Q: What does r2SCAN linear response, Monte Carlo give for BaFe2Te4 (I4/m)?
A: The Néel temperature by linear response is 369 K.

Q: What does HSE give for KSbF6 (P-31c)?
A: The calculated band gap is 7.92 eV.

Q: What does HSE give for RbYS2 (R3m)?
A: The formation energy is -2.04 eV per atom.

Task: estimate the r²SCAN result for NaAuO (I4/mmm).
Answer: volume 16.9 Å³ per atom

Task: estimate the r²SCAN result for the (11-21) surface of LaMgIn (P-62m).
Answer: surface energy 0.94 J/m²

Q: What does r²SCAN give for Gd3PbN (Pm-3m)?
A: The shear modulus is 51 GPa and the Young's modulus is 129 GPa.

Q: What does r²SCAN give for Li2MgGeO4 (I-4m2)?
A: The formation energy is -2.28 eV per atom.

Task: estimate the r2SCAN+U+rVV10 result for Mn3TeCl4 (R-3m).
Answer: formation energy -1.31 eV per atom

Q: What does GGA-PBE give for NaAlH4 (P-1)?
A: The volume is 17.1 Å³ per atom.
Measurements on NaAlH4 (I41/a) find a volume of 11.92 Å³/atom (diffraction).

Q: What does r²SCAN give for Na5Li6Bi4 (P-43m)?
A: The volume is 23.3 Å³ per atom.

Task: estimate the r2SCAN+U result for Mn2ScNbO6 (R3).
Answer: volume 11.6 Å³ per atom

Q: What does rev-vdW-DF2 give for CsLiTl2Cl6 (P3m1)?
A: The formation energy is -1.42 eV per atom.